First-principles data

HSE06 predicts that CsSbS6 (space group No. 14) has a theoretical least direct gap of 2.38 eV, a theoretical band gap with spin-orbit coupling of 2.30 eV and a theoretical least direct gap with spin-orbit coupling of 2.36 eV. Experiment gives it a band gap of 2.25 eV (experimental gap quoted from McCarthy and Kanatzidis) and an optical gap of 2.25 eV (at an unstated temperature).
HSE06 gives Ba2CaOsO6 (space group Fm-3m) a theoretical least direct gap of 1.19 eV.